Within DFT-HSE06, ZnBeO2 in Pna21 is found to have a calculated band gap of 4.79 eV.
KIrS2 in R-3m, rhombohedral was studied in DFT-r2SCAN, where its volume equals 20.0 Å³/atom.
full-Heusler Co2VSi was studied in r2SCAN, from the Fermi surface, where its mean plasma frequency equals 3.48 eV.
Sc4C3 in Pm-3m, cubic was studied in r2SCAN+rVV10 (remark: the magnetic order is undecided), where its largest atomic moment equals 0.04 μB, its magnetisation equals 0.07 T and its size of the spin polarisation at Fermi level equals 32 %.
Within the study of a defect in HSE06 (with r2SCAN's lattice and size correction), antimony at the magnesium position (Sb(Mg)) in Mg3N2 in Ia-3, cubic is found to have a defect's deepest level by HSE06, from the nearer band edge of 1.27 eV.
Within DFT-r2SCAN, PbLa2O2 in I4/mmm, tetragonal is found to have a bulk modulus of 54 GPa.
Within HSEsol, ordered CaHf0.125Ti0.875TeO6 in P312, trigonal is found to have a net moment of 0.00 μB/atom.
Eu2CdTl in Fm-3m, cubic was studied in r2SCAN+rVV10, where its density equals 8.72 g/cm³, its energy above competing phases equals -9 meV/atom, its cohesive energy equals 2.61 eV/atom and its states at Fermi level equals 0.72 per eV per atom.
Within DFT-HSE06, BaCa17Ga18Se18S27 in P3m1, trigonal is found to have a calculated band gap of 1.81 eV.
Within r2SCAN+rVV10, alpha-GeTe in R3m, rhombohedral is found to have a volume of 27.2 Å³/atom. In experiments on GeTe (Fm-3m), the volume is 27.27 Å³/atom (diffraction).
Within DFT-r2SCAN, YCuTe2 in P3m1, trigonal is found to have a volume of 28.2 Å³/atom.
Mn2Pt6B in Fm-3m was studied in DFT-r2SCAN, where its volume equals 14.6 Å³/atom.
GeSi2As3 in Cm was studied in r2SCAN+D4, where its energy of formation equals -0.08 eV/atom.
A (221) slab of Ni5Al3 in Cmmm, orthorhombic was studied in RPA, on RPBE's structures, where its adsorption energy of H in the RPA equals -0.81 eV, its adsorption energy of CO in the RPA equals -1.40 eV and its adsorption energy of H less that of CO in the RPA equals 0.59 eV.
BaTe3 in P-421m (gap: HSE06, wavelength: 589, thickness: 500) was studied in r2SCAN with independent particles and HSE06's gap, where its spread of the onset of absorption between polarisations equals 0.18 eV, its absorption coefficient at 589 nm equals 7.19 per μm, its limiting solar efficiency of a film 500 nm thick equals 24.4 % and its electronic permittivity by independent particles equals 10.36.
LiMgF3 in R3c was studied in r2SCAN+U, scaled to measurement, where its energy of Mn²⁺'s emission from r2SCAN+U equals 2.04 eV.